First-principles data

Compound & Space group & System & Method & Remark & Result & experiment \\
\hline
Ca$_{2}$MnSnSe$_{4}$ & P2/m & neutral calcium vacancy (VCa) (site 2 of 2), supercell of 32 atoms & PBEsol & - & maximum spin magnetic moment on a single atom 4.458 Bohr magnetons & - \\
LiPbBr3 & P21/m & Na substituting for Li, 1 in 6 & LDA & - & calculated maximum gap around the Fermi energy 2.845 eV; calculated highest occupied to lowest unoccupied eigenvalue gap 2.845 eV & - \\
ScRh$_{4}$Ga$_{3}$ & R-3m & - & HSEsol & - & calculated bandgap energy 0.00 eV & - \\
(11-20) Cs$_{3}$Rb$_{3}$Bi$_{2}$ surface & P3m1 & 6.4-Å-thick slab & HSE06 & doubtful: it includes the strain energy of another functional's geometry & surface energy 0.12 J/m^2 & - \\
TiMo$_{3}$S$_{7}$Se & Pm & neutral sulfur vacancy (VS) (site 3 of 7), 24-atom simulation cell, with respect to the elemental phases & LDA & doubtful: it includes the strain energy of another functional's geometry & E$_{form}$ 2.68 eV & - \\
Ca$_{5}$Au$_{4}$Ge & P4/mmm & - & PET-OMAD-S (machine-learned potential) & - & B$_{0}$ 53 GPa & - \\
SrFe$_{2}$OSe$_{2}$ & Pmmn & - & HSE06 & not the ground state & maximum spin magnetic moment on a single atom 3.425 Bohr magnetons & ordered moment 3.46 μB (for Fe, 10 K, neutron powder diffraction) \\
Sr$_{2}$MgIn$_{7}$ & P-4m2 & neutral strontium on the magnesium site (SrMg), 40-atom simulation cell, with respect to the elemental phases & MS-PBEl & doubtful: it includes the strain energy of another functional's geometry & E$_{form}$ 0.64 eV & - \\
(11-20) YZrB$_{4}$ surface & P6/mmm & 9.6-Å-thick slab & LDA & - & electronic density of states near the Fermi level (within about 0.2 eV) 0.376 states/eV per atom & - \\
LaPo & Fm-3m & - & PET-MAD-S 1.6 (machine-learned potential) & - & mean atomic volume 35.8 Å3/atom & - \\
ScAsTe & P4/nmm & neutral arsenic on the scandium site (AsSc), supercell of 24 atoms & HSE12s & doubtful & electronic density of states near the Fermi level (within about 0.4 eV) 0.232 states/eV per atom & - \\
delta-Al$_{3}$Ni$_{2}$ & - & silicon on the nickel site (SiNi), 1/18 substitution & r2SCAN & - & substitutional energy 1.67 eV & - \\
(010) Fe$_{11}$Si surface & Cmmm & 11.8-Å-thick slab & PBEsol & - & total magnetic moment per atom 1.94 μB/atom & - \\
Zr3TiSeTe7 & P3m1 & neutral Ti-on-Te antisite (site 2 of 7), 36-atom cell & HISS & - & electronic density of states near the Fermi level (within about 0.4 eV) 0.331 states/eV per atom & - \\
(11-20) Mg$_{2}$HgZnTe$_{4}$ surface & P3m1 & 11.2-Å-thick slab & HSE06 & - & conduction band minimum below the vacuum level 3.63 eV & - \\
orthorhombic Ba1 Ni1 O2 & Cmcm & Au replacing Ni, 1 of 8 replaced & PBEsol & - & calculated maximum gap around the Fermi energy 0.460 eV; calculated highest occupied to lowest unoccupied eigenvalue gap 0.000 eV & - \\
AgCuIn$_{2}$Bi$_{2}$ & F222 & - & LDA & - & calculated bandgap energy 0.00 eV & - \\
(101) Ca$_{3}$W$_{2}$N$_{6}$ surface & I4/mmm & 3.8-Å-thick slab & r²SCAN+SOC & doubtful: it includes the strain energy of another functional's geometry & surface energy 0.98 J/m^2 & - \\
YGe$_{2}$NbO$_{8}$ & I-4m2 & bismuth on the germanium site (BiGe) (site 1 of 2), 1/6 substitution & PBE0 & - & calculated highest occupied to lowest unoccupied eigenvalue gap 0.000 eV & - \\
Mn$_{2}$Fe$_{9}$Co$_{5}$ & P4/mmm & gold on the cobalt site (AuCo) (site 3 of 3), 1/10 substitution & r2SCAN & - & electronic density of states near the Fermi level (within about 0.4 eV) 0.535 states/eV per atom; spin polarisation near the Fermi level -18.33 %; total spin magnetic moment of the cell 76.53 Bohr magnetons; maximum spin magnetic moment on a single atom 2.859 Bohr magnetons & - \\
Sc$_{2}$PBi & R3m & - & HSE06 & - & electronic density of states near the Fermi level (within about 0.2 eV) 0.568 states/eV per atom; mean Fermi velocity ⟨v$_{F}$⟩ 4.419 10⁵ m/s & - \\
L12 PtCu$_{3}$ & - & lead on the copper site (PbCu), 1/24 substitution & r2SCAN & - & electronic density of states near the Fermi level (within about 0.4 eV) 0.314 states/eV per atom & - \\
RbLiCdS$_{2}$ & C2/m & - & DD-RSH-CAM & - & calculated maximum gap around the Fermi energy 3.882 eV; calculated highest occupied to lowest unoccupied eigenvalue gap 3.882 eV & - \\
Li$_{2}$H$_{6}$PtO$_{6}$ & P-3 & cadmium on the lithium site (CdLi), 1/6 substitution & TM & - & total spin magnetic moment of the cell 1 Bohr magnetons; maximum spin magnetic moment on a single atom 0.193 Bohr magnetons & - \\